bronze-phase TiO₂ by r2SCAN meta-GGA => shear modulus (Hill average) 67.99 GPa, Young's modulus (Hill average) 183.2 GPa, energy relative to the anatase structure 4.46 meV/atom, Poisson's ratio (Hill average) 0.347, longitudinal speed of sound in a polycrystal 8.857 km/s; vs observed: TiO2 (P42/mnm): Young's modulus = 285.1 GPa (Hill average of measured elastic constants); TiO2 (phase not stated): Poisson's ratio = 0.28 (polycrystal, 298 K); TiO2 (rutile, P42/mnm): shear modulus = 108.1 GPa, longitudinal speed of sound = 9.27 km/s (polycrystal)
tetragonal Ga₄AlP₅ (I4̄m2, #119) by GFN1-xTB (tight binding) => shear modulus (Hill average) 38.71 GPa, Young's modulus (Hill average) 97.80 GPa, elastic constant C11 127.6 GPa, elastic constant C12 28.50 GPa, elastic constant C13 51.06 GPa, elastic constant C33 103.7 GPa
orthorhombic La₂PdGe (Amm2, #38) by DFT (PBEsol) => shear modulus (Hill average) 21.85 GPa, Young's modulus (Hill average) 58.90 GPa, Poisson's ratio (Hill average) 0.348, longitudinal speed of sound in a polycrystal 3.544 km/s, transverse speed of sound in a polycrystal 1.712 km/s, elastic Debye temperature 194.8 K
tetragonal CaMg₂Pt₃ (P4/mmm, #123) by PET-OMat-S (machine-learned potential) => shear modulus (Hill average) 40.27 GPa, Young's modulus (Hill average) 106.9 GPa, elastic constant C11 129.1 GPa, elastic constant C12 74.94 GPa, elastic constant C13 95.76 GPa, elastic constant C33 158.3 GPa
Li2Ca2AsP (P-4m2) by PET-OMat-S (machine-learned potential) => shear modulus (Hill average) 18.13 GPa, Young's modulus (Hill average) 46.82 GPa, elastic constant C11 61.44 GPa, elastic constant C12 33.55 GPa, elastic constant C13 17.04 GPa, elastic constant C33 78.09 GPa
hexagonal SrRhSb (P6₃/mmc, #194) by PET-OMAD-S (machine-learned potential) => shear modulus (Hill average) 20.96 GPa, Young's modulus (Hill average) 56.76 GPa, elastic constant C11 135.8 GPa, elastic constant C12 106.5 GPa, elastic constant C13 36.32 GPa, elastic constant C33 57.94 GPa
CdTe, at 1 GPa by r2SCAN meta-GGA => shear modulus (Hill average) 13.77 GPa, Young's modulus (Hill average) 37.47 GPa, elastic constant C11 55.40 GPa, elastic constant C12 39.33 GPa, elastic constant C44 19.76 GPa; vs observed: CdTe (F-43m) at ambient pressure: shear modulus = 14.2 GPa, Young's modulus = 38.4 GPa, C12 = 36.1 GPa; CdTe (cubic, F-43m) at ambient pressure: C11 = 53.5 GPa, C44 = 20.4 GPa
hexagonal Sc₂TaZn₆ (P6/mmm, #191) by MACE-MPA-0 (machine-learned potential) => shear modulus (Hill average) 62.21 GPa, Young's modulus (Hill average) 152.3 GPa, elastic constant C11 200.9 GPa, elastic constant C12 43.58 GPa, elastic constant C13 54.62 GPa, elastic constant C33 132.7 GPa
cubic ScFe₂In (Fm3̄m, #225) by DFT-LDA (remark: doubtful) => shear modulus (Hill average) 64.02 GPa, Young's modulus (Hill average) 169.1 GPa, elastic constant C11 214.3 GPa, elastic constant C12 128.7 GPa, elastic constant C44 83.89 GPa, Poisson's ratio (Hill average) 0.321
CdPbSn2Te4 (P2/m) by PET-OMAD-S (machine-learned potential) => shear modulus (Hill average) 19.36 GPa, Young's modulus (Hill average) 50.57 GPa, Poisson's ratio (Hill average) 0.306, longitudinal speed of sound in a polycrystal 3.092 km/s, transverse speed of sound in a polycrystal 1.635 km/s, elastic Debye temperature 174.0 K
orthorhombic BaSrAu₄ (Immm, #71) by MACE-MPA-0 (machine-learned potential) => shear modulus (Hill average) 14.96 GPa, Young's modulus (Hill average) 40.35 GPa, Poisson's ratio (Hill average) 0.349, longitudinal speed of sound in a polycrystal 2.542 km/s, transverse speed of sound in a polycrystal 1.225 km/s, elastic Debye temperature 134.8 K
Ba4Li3AgP4 (Imm2) by MACE-MPA-0 (machine-learned potential) => shear modulus (Hill average) 26.48 GPa, Young's modulus (Hill average) 66.54 GPa, highest zone-centre vibration of the computed cell 319.7 cm⁻¹, energy of mixing from BaAgP and BaLiP in the P63/mmc structure -0.597 meV/atom, Poisson's ratio (Hill average) 0.256, longitudinal speed of sound in a polycrystal 4.328 km/s